DFT results

PW91 gives CaF2 (P42/mnm) (+2.4% biaxial strain in the (001) plane) an elastic strain energy of 6.313 meV/atom and an average in-plane stress (σ_xx + σ_yy)/2 (tensile > 0) of 2.547 GPa.
PBE gives InN₄Sc₃ (Pm3̄m) a computed E_g^dir of 0.753 eV.
PBEsol gives CoFeMn₂ (P4mm) (under biaxial strain of -1.5% in the (110) plane) a density of states within about 0.2 eV of the Fermi energy of 1.052 states/eV per atom, an average electron speed at the Fermi level of 1.823 10⁵ m/s, a spin polarization near the Fermi level of 53.08 % and a largest local magnetic moment (spin contribution) of 2.529 μ_B.
As measured, Sc (P63/mmc) has a shear modulus of 29.1 GPa (CRC handbook value). As measured, Sc (α, P63/mmc) has a Young's modulus of 74.4 GPa (300 K). r2SCAN gives scandium (Fm3̄m) a density of states within about 0.2 eV of the Fermi energy of 1.917 states/eV per atom, an average electron speed at the Fermi level of 2.804 10⁵ m/s, a Voigt–Reuss–Hill shear modulus of 18.04 GPa, a Young's modulus (Voigt–Reuss–Hill average) of 48.46 GPa, an elastic stiffness constant C11 of 62.41 GPa and an elastic stiffness constant C12 of 45.97 GPa.
r2SCAN0 predicts that rutile-type vanadium(II) fluoride (under biaxial strain of +1% in the (001) plane) has a magnetic moment of 1.00 Bohr magnetons per atom.
When CaSi (Cmcm) is measured, the highest zone-centre phonon is 355.9 cm⁻¹ (film, micro-Raman at room temperature). PET-OMat-S (machine-learned potential) predicts that CaSi (Cmcm) (on the lattice of SrSi) (remark: without LO-TO splitting) has a highest phonon wavenumber at q = 0 (without LO–TO splitting) of 309 cm-1.
rigid-ion Morse (force field) predicts that barium titanate (Amm2) (uniaxial strain ∥ [100]: -2.4%, transverse dimensions constant) (remark: doubtful) has an elastic strain energy of 5.583 meV/atom and a σ_uniaxial (tensile > 0) of -6.091 GPa.
PBEsol gives AgCo₃ (Pmmm) a bulk modulus K of 180 GPa.